Calculated properties

bertrandite (Be4Si2O7(OH)2)
functional: DFT (r2SCAN)
lattice parameter along the a axis: 8.703 Å
cell length b: 15.224 Å
cell length c: 4.564 Å
expt.: a = 8.713, b = 15.268, c = 4.568 Å (diffraction, on the paper's own axes)

antifluorite potassium selenide
functional: DFT-PBE
lattice parameter along the a axis: 7.743 Å
expt.: a = 7.69 Å (cF12)